Computed values

When L12 CuPd₃ is calculated with HISS, the calculated band gap is 0.00 eV.
When Pb4CGe3 (P-4m2) (-1.5% biaxial strain in the (001) plane) is calculated with PBEsol, the volume is 27.7 Å³/atom.
We ran PBEsol on Al₂Au₂S₂SeTe (P1) and found that its transverse speed of sound in a polycrystal is 1.579 km/s and its elastic Debye temperature is 182.8 K.
We ran PBEsol on CN₄Zr₂ (P3̄m1) and found that its volume is 12.3 Å³/atom.
We ran LDA on α-GeSe (ε_[010] = +0.5%, uniaxial) (remark: without LO-TO splitting) and found that its highest zone-center phonon frequency is 217 cm-1. Measurements on unstrained GeSe (gamma, hexagonal layered, P63mc) find a highest zone-centre phonon of 269 cm⁻¹ (Raman spectroscopy).
We ran HSE06 on Cu₃Ge₂SiTi₃ (P6̄2m) and found that its density of states within about 0.2 eV of the Fermi level is 0.519 states/eV per atom.
When Au₂HPS₄ (P1) (same cell size and shape as Ag₂HPS₄) is calculated with PBEsol (remark: doubtful), the static dielectric constant is 12.0.
When Ge₂Sn (P3̄m1) is calculated with PBEsol, the volume is 26.7 Å³/atom.
When Cu10SnGe (C2/m) is calculated with TASK, the density of states within about 0.4 eV of the Fermi level is 0.259 states/eV per atom.
When Ge₅STe₄ (R3̄m) is calculated with MACE-MPA-0 (machine-learned potential), the volume is 25.6 Å³/atom.
When C₅GeSi₄ (P3m1) is calculated with r²SCAN, the volume is 10.6 Å³/atom.
When TaCo3 (I4/mmm) is calculated with r²SCAN+rVV10, the net magnetic moment is 0.73 μB/atom.
We ran r²SCAN on B₄LaZr (P6/mmm) and found that its density of states within about 0.2 eV of the Fermi level is 0.290 states/eV per atom, its shear modulus (Hill average) is 169.9 GPa, its Young's modulus (Hill average) is 385.9 GPa, its elastic constant C11 is 401.4 GPa, its elastic constant C12 is 44.52 GPa and its elastic constant C13 is 78.07 GPa.
When AsInS₃ (C2/m) is calculated with rVV10 (remark: doubtful), the hole mass (harmonic mean over directions) is 0.833 m_e.
We ran optPBE-vdW on PtSnTe₆Zr (Cm) and found that its volume is 31.0 Å³/atom.
We ran LDA on Ga₃In₃SSe₂Te₃ (P1) (remark: doubtful: it relaxed to a cell whose proportions differ from the given one's by over 8%) and found that its volume is 26.5 Å³/atom.
When IrMoTaV (F4̄3m) is calculated with LDA, the density of states within about 0.2 eV of the Fermi level is 0.931 states/eV per atom and the mean Fermi velocity is 3.066 10⁵ m/s.
When F₆HgRb₂Zn (Fm3̄m) is calculated with BEEF-vdW (remark: doubtful), the hole mass (harmonic mean over directions) is 1.061 m_e.
We ran BEEF-vdW on Ga₂LaMgPd (F222) and found that its density of states within about 0.2 eV of the Fermi level is 0.865 states/eV per atom.
When Cl₅IP₃Rh₃ (P31m) is calculated with rVV10, the volume is 21.7 Å³/atom.
We ran PBEsol on ilmenite-type O₃SnZn (biaxial ε∥ = +1.5%, (0001) plane) and found that its volume is 11.6 Å³/atom.
We ran PBEsol on MgSe₂TeZn₂ (P3m1) and found that its formation energy is -0.66 eV/atom.
When WP2 (Cmc21) (-1% biaxial strain in the (001) plane) is calculated with r²SCAN+SOC, the calculated band gap is 0.00 eV. In the lab, unstrained WP2 (Cmc21) shows a band gap of 0 eV (a metal, no gap).
We ran r²SCAN on MgO₄Y₂ (Cmcm) and found that its lowest optical phonon at the zone centre (negative if imaginary) is -116.9 cm⁻¹, its mean electronic relative permittivity is 3.842 and its long-wavelength refractive index (mean over directions) is 1.960.